Computed values

hexagonal-diamond Ge
functional: GFN1-xTB (tight binding)
V/N: 24.3 Å³ per atom
measured: Ge (Fd-3m): volume = 22.63 Å³/atom (diffraction)

MgInGa4Se8 (#216)
functional: MACE-MPA-0 (machine-learned potential)
V/N: 24.2 Å³ per atom

CaSiN2 (#122)
functional: r2SCAN
V/N: 12.0 Å³ per atom
measured: CaSiN2 (Pbca): volume = 12.11 Å³/atom (150 K, diffraction)

CaTlO6Br (#149)
functional: r²SCAN+D3(BJ)-ATM
V/N: 13.3 Å³ per atom

ordered Zr0.5Ti0.5MoN2 (#47)
functional: PBEsol
V/N: 10.2 Å³ per atom

Ca3Se2Te (#164), external pressure of 2 GPa
functional: HSE06
V/N: 27.1 Å³ per atom

CuIn3N2S2 (#115)
functional: r2SCAN
V/N: 18.2 Å³ per atom

TiAu4 (#87), +0.8% equibiaxial strain in (110)
functional: PBEsol
V/N: 16.6 Å³ per atom